First-principles data

[PBE+D3(BJ)] BiSb3Se2Te4 (space group Cm), Ge substituting for Sb (site 3 of 3), 1 in 9 (remark: doubtful): net μ_spin per cell = 0.344 μB, maximum site-projected spin moment = 0.023 μB
[rSCAN] 1T-HfSe2 (remark: doubtful: it includes the strain energy of another functional's geometry): ΔE_f = -1.55 eV per atom
[GGA-PBEsol] ordered Sn0.5Ge0.5O2 (space group #65), (010) slab, 6.6 Å thick: surface energy σ = 0.98 J m⁻²
[revPBE] rock-salt ScN (space group Fm-3m) (remark: doubtful: it includes the strain energy of another functional's geometry): ΔE_f = -1.77 eV per atom; vs observed: formation enthalpy -284.5 kJ/mol (single crystal, 298 K)
[GGA-PBEsol] ILiO3 (space group #173), (10-10) slab, 4.7 Å thick: mean NN distance = 1.849 Å, film thickness (nucleus to nucleus) = 3.944 Å, min. internuclear distance = 1.818 Å
[GGA-PBE] ordered PbS0.5Se0.5 (space group #123), (110) slab, 12.0 Å thick: EA = 3.39 eV
[r²SCAN] ClLaTe (space group #129), Ba_{La} center, with 25% barium (remark: doubtful: the moment doesn't fit the electron count, so bands are partly filled on this k-mesh): theoretical maximum bandgap in the neighbourhood of the Fermi energy = 1.209 eV, theoretical energy of the lowest unoccupied state relative to the highest occupied state = 0.000 eV
[GGA-PBEsol] AsBrCr (space group #160), Si_{As} center (site 2 of 2), with 6.25% silicon: net μ_spin per cell = 33 μB, maximum site-projected spin moment = 2.340 μB
[WC] ordered Hg0.5Zn0.5F2, (100)-cut slab, ~10 Å thick ({110} of the parent tetragonal lattice), outermost F replaced by Cl: ionisation energy = 6.53 eV
[GGA-PBEsol] C3NbTa2 (space group #164), (10-10) slab, 5.4 Å thick: surface energy σ = 3.64 J m⁻²
[r²SCAN] rock-salt SnTe, (001) slab, 18.9 Å thick: EA = 3.61 eV; vs observed: SnTe (Fm-3m): electron affinity 4.2 eV (8e+20 carriers per cm³, from Al-Al2O3-SnTe junction, tunnelling)
[r²SCAN] CdPbTe2 (space group #166), Pb_{Te} (q = 0) center, 28 atoms per supercell: DOS within ~0.4 eV of E_F = 0.167 states/eV per atom
[GGA-PBEsol] As2Fe2K (space group #139), Co_{Fe} center, 1 of 10 replaced: unit-cell edge length a = 3.714 Å, cell length c = 13.70 Å, ⟨d⟩ from the doped site to its 4 NNs = 2.290 Å, lattice volume change on a per-atom basis = 0.099 %
[GGA-PBEsol] diamond cubic Si, (001) slab, H-terminated 9.5 Å slab: film thickness t between the outermost non-hydrogen atom centers = 8.090 Å, smallest separation between two non-hydrogen atoms = 2.339 Å
[PW91] rock-salt ZnO (space group Fm-3m), (001) surface, 8.5 Å film: theoretical bandgap = 0.86 eV; vs observed: bulk ZnO (hexagonal): band gap 3.2 eV (300 K, direct)
[GGA-PBE] C2SiTa (space group #115): DOS within ~0.4 eV of E_F = 0.511 states/eV per atom
[DFT-LDA] In3SSe2 (space group #8), freestanding sheet, 2 monolayers: EA = 4.78 eV
[DFT-LDA] ordered Sn0.25Si0.5Ge0.25 (space group #156): DOS within ~0.4 eV of E_F = 0.067 states/eV per atom, formation energy referenced to the P3m1 phases of SnSi3 and SnGe3 = 16.64 meV/atom
[WC] As4Ga5InP2 (space group #156), V_{Ga} (q = 0) center (site 2 of 5), 36-atom supercell, referenced to the pure elements (remark: doubtful: it includes the strain energy of another functional's geometry): formation energy = 2.97 eV
[r²SCAN+D3(BJ)] Bi3SbTe6 (space group #6), freestanding sheet, 2 monolayers (remark: doubtful): EA = 4.40 eV
[optB88-vdW] 3C-CSi (space group #216): volume per atom = 10.5 Å^3/atom; vs observed: volume 10.35 Å³/atom (diffraction)
[optB88-vdW] SnSi4C3Ge2 (space group P3m1), neutral Si vacancy (site 3 of 4), 30-atom cell, from the pure elements (remark: doubtful: it includes the strain energy of another functional's geometry): formation energy = 2.00 eV
[GGA-PBEsol] SnSiGe2O8 (space group C2): longitudinal wave speed c_L in a polycrystal = 3.246 km/s, transverse acoustic velocity v_T in polycrystalline form = 2.262 km/s, Debye temperature (elastic) = 294.6 K
[r²SCAN] MoPb2 (space group #180), (0001) slab, 15.1 Å thick: theoretical bandgap = 0.00 eV